When Ba3LaFeO6 (R-3c) is calculated with PBE+U, the lattice constant a is 10.44 Å and the lattice constant c is 12.07 Å.
When Y<sub>2</sub>C<sub>3</sub> (yttrium sesquicarbide) (I-43d) (under uniaxial strain of -1.5% in the [111] direction) is calculated with GGA-PBEsol, the lattice constant a is 8.138 Å, the density is 5.273 g/cm³, the mean distance to the nearest neighbour is 1.794 Å, the shortest distance from C to its first shell of neighbours is 1.339 Å, the longest distance from C to its first shell of neighbours is 1.339 Å and the mean transverse strain is 0.579 %. Measurements on Y2C3 (Pu2C3 type, I-43d) find a density of 5.09 g/cm³ (X-ray density; prepared at 70 kbar, 1300 C, X-ray diffraction). Measurements on unstrained Y2C3 (I-43d) find a = 8.226 Å (polycrystal, powder X-ray diffraction).
We ran GGA-PBEsol on ScYAl2N4 (P2/m) and found that its lattice constant a is 5.320 Å, its lattice constant b is 3.118 Å, its lattice constant c is 5.400 Å, its density is 4.801 g/cm³, its mean distance to the nearest neighbour is 2.142 Å and its β of the conventional cell is 109.7 °.
When Ti<sub>2</sub>CN (P4/mmm) (ε<sub>biax</sub> = +1% in the (001) plane) is calculated with GGA-PBEsol, the lattice constant a is 3.033 Å, the lattice constant c is 4.234 Å, the density is 5.192 g/cm³, the mean distance to the nearest neighbour is 2.117 Å, the shortest distance from N to its first shell of neighbours is 2.117 Å and the longest distance from N to its first shell of neighbours is 2.144 Å.